DFT results

PBE+U run on Sr3Ca3V5O15 in P1 finished: heat of formation = -2.88 eV atom⁻¹
GW (G0W0@PBE) run on In2AlP2As in #156 finished: calculated E_g (direct) = 0.899 eV
DFT (PBEsol) run on MgPb in #51 finished: cell parameter a = 5.334 Å, unit-cell edge length b = 3.544 Å, lattice constant c = 5.334 Å, ρ_calc = 7.623 g cm⁻³, mean distance to the closest neighbouring atom = 3.201 Å, d_min(Mg–first shell) = 3.201 Å
rigid-ion Morse (force field) run on SnGeO4 in Pmn21, -1% biaxial strain in the (010) plane finished: cell volume per atom = 10.5 Å³ per atom
PBE+D3(BJ) run on Al4Te2SeS in #156, same cell size and shape as Ga4Te2SeS finished: G_VRH = 19.40 GPa, Young's modulus (Voigt–Reuss–Hill average) = 48.65 GPa, C11 = 80.33 GPa, C12 = 22.90 GPa, C13 = 16.51 GPa
PBE+D3 run on SnGeSi2O8 in P3, +2.4% biaxial strain in the (0001) plane finished: conduction-band effective mass = 0.64 mₑ
DFT (PBE) run on ordered Ge1.5Sn1.5N4 in #146 finished: ρ_calc = 6.028 g cm⁻³, mean distance to the closest neighbouring atom = 1.910 Å, cell parameter a = 10.19 Å, lattice constant c = 6.312 Å, avg. NN distance at the Sn site (4 neighbors) = 2.038 Å
PET-MAD-S 1.6 (machine-learned potential) run on In7P4As3 in #8, -1.2% (001) biaxial strain finished: cell volume per atom = 26.4 Å³ per atom
DFT (PBE) run on double perovskite LiLa2RuO6 (remark: not the ground state) finished: maximum site-projected spin moment = 1.908 μB [measured: ordered moment 2.2 μB (for Ru, give or take 0.2, by neutron diffraction)]
rev-vdW-DF2 run on Pb4S2SeTe in Pm finished: heat of formation = -0.52 eV atom⁻¹
DFT (PBE) run on TaMnSi in #46 finished: calculated gap between occupied and unoccupied bands at the sampled k-points (may overestimate the band gap, reported as 0 below 0.1 eV) = 0.00 eV
LDA (VWN) run on titanium(IV) sulfide (TiS2) in #164, +2.4% (0001) biaxial strain (remark: doubtful) finished: electronic density of states near the Fermi level (within about 0.2 eV) = 0.179 states/eV per atom
DFT (PBEsol) run on zinc indium selenide (ZnIn2Se4) in #82, +2.25% (001) biaxial strain (remark: doubtful) finished: ε_s = 11.6
DFT (PBEsol) run on MgZn3O4 in Cm, +4.5% biaxial strain in the (001) plane, other dimensions held finished: conduction-band effective mass = 0.17 mₑ
DFT (PBEsol) run on AuLi2AsTe4 in P-42m (remark: without LO-TO splitting) finished: highest-frequency Γ mode without LO–TO splitting = 362 cm⁻¹
rev-vdW-DF2 run on germanium diselenide (GeSe2) in #194 finished: electronic density of states near the Fermi level (within about 0.2 eV) = 0.516 states/eV per atom, E − E(Fdd2) = 234.8 meV/atom
DFT (PBE) run on NaCaAsO4 in #62, +3% (001) biaxial strain finished: maximum first-shell bond length around oxygen = 1.733 Å, strain along the (001) plane normal = -2.084 %
PET-OMat-S (machine-learned potential) run on Nb2ZrTi2N5 in Cm finished: bulk elastic modulus = 262 GPa
MACE-MPA-0 (machine-learned potential) run on K2PbO3 in Cmcm finished: heat of formation = -1.37 eV atom⁻¹
DFT (PBE) run on Sr5SnO6, nanosheet finished: mean distance to the closest neighbouring atom = 2.319 Å, z_max − z_min of the atomic positions = 1.958 Å, cell parameter a = 4.703 Å, unit-cell edge length b = 12.52 Å, avg. NN distance at the Sr site (4 neighbors) = 2.419 Å
r2SCAN meta-GGA run on MgZnHf2O6 in #146 finished: calculated band-gap energy = 5.21 eV
rev-vdW-DF2 run on NbW2MoS8 in P3m1, at 4 GPa (remark: doubtful) finished: electronic density of states near the Fermi level (within about 0.4 eV) = 0.184 states/eV per atom
DFT (PBEsol) run on Ru6Rh7Co in #156, +2% (0001) biaxial strain finished: electronic density of states near the Fermi level (within about 0.4 eV) = 1.252 states/eV per atom, spin polarization near the Fermi level = -1.37 %, maximum site-projected spin moment = 1.564 μB
rVV10 run on SnPtS2Se2, nanosheet, +2.4% in-plane biaxial strain (remark: doubtful: it includes the strain energy of another functional's geometry) finished: strain energy per atom = 4.195 meV/atom
HSE06@PBE run on indium monoselenide (InSe) in #160, P = 1.5 GPa finished: calculated band-gap energy = 0.97 eV [measured: InSe (rhombohedral, R3m) at ambient pressure: band gap 1.32 eV (indirect)]
DFT (PBE) run on Ga2NP in #115 finished: heat of formation = -0.21 eV atom⁻¹
MACE-MPA-0 (machine-learned potential) run on paraelectric LN finished: cell volume per atom = 11.2 Å³ per atom [measured: volume 10.29 Å³/atom (diffraction)]
PBE+D3(BJ) run on MgSn5O6 in P4mm, -0.8% biaxial strain in the (001) plane finished: orientationally averaged effective hole mass (harmonic average) = 1.161 mₑ, strain energy per atom = 1.320 meV/atom, average in-plane stress (tensile positive) = -1.388 GPa
DFT-LDA run on Mn2Fe3PtNi4 in #99 (remark: doubtful: it includes the strain energy of another functional's geometry) finished: heat of formation = 0.11 eV atom⁻¹
r²SCAN+rVV10 run on VSi3 in #223 finished: electronic density of states near the Fermi level (within about 0.2 eV) = 0.441 states/eV per atom, spin polarization near the Fermi level = -64.90 %, maximum site-projected spin moment = 1.275 μB
DFT (PBEsol) run on Cr2AlB2 in #65 finished: ρ_calc = 5.484 g cm⁻³, mean distance to the closest neighbouring atom = 2.010 Å, cell parameter a = 2.902 Å, unit-cell edge length b = 10.98 Å, lattice constant c = 2.901 Å, avg. NN distance at the Cr site (6 neighbors) = 2.152 Å [measured: a = 2.939, b = 11.06, c = 2.971 Å (powder X-ray diffraction, on the paper's own axes)]
DFT (PBE) run on Ga4C3 in R-3m finished: cell parameter a = 3.402 Å, lattice constant c = 26.66 Å, ρ_calc = 5.872 g cm⁻³, mean distance to the closest neighbouring atom = 2.027 Å